Simulation summary

compound, symmetry, case, functional, remark, result, experiment
TiCoPtAl, F-43m, +2.4% uniaxial strain along [001], WC, -, V/N 13.7 Å³/atom, -
VRhCoPd, Pmmm, -, DFT-PBEsol, doubtful; without LO-TO splitting, highest optical phonon frequency at Γ 246 cm^-1, -
MoTe2, -, "sheet, +3.2% biaxial strain in its plane", AM05, -, workfunction 4.56 eV, -
C₅H₈Te₃, C2/c, -, r²SCAN+rVV10, -, V/N 15.0 Å³/atom, -
Ga₂Se₂Te, I4₁md, -1% biaxial strain parallel to (100), DFT-PBEsol, -, V/N 27.9 Å³/atom, unstrained Ga2Se2Te (I41md): volume = 28.26 Å³/atom (diffraction)
LuFeSi, Pnma, -, DFT-r2SCAN, -, density of electronic states g(E) within roughly 0.4 eV on either side of the Fermi level 0.960 states/eV per atom; G_H 65.04 GPa; VRH-averaged elastic modulus E 168.2 GPa; Voigt-Reuss-Hill Poisson ratio ν_VRH 0.293; aggregate compressional wave velocity V_P 4.906 km s⁻¹; S-wave velocity of the polycrystalline material 2.656 km s⁻¹, -
HfTaNb₂S₈, C2/m, +2% biaxial strain parallel to (100), rVV10, -, density of electronic states g(E) within roughly 0.4 eV on either side of the Fermi level 0.435 states/eV per atom; E_strain 8.807 meV/atom; average in-plane stress (tensile positive) 3.252 GPa, -
Y₃Si₂C₂, I4/mmm, with the lattice vectors of U₃Si₂C₂, HISS, doubtful: it relaxed to a cell whose proportions differ from the given one's by over 8%, density of electronic states g(E) within roughly 0.2 eV on either side of the Fermi level 0.423 states/eV per atom, -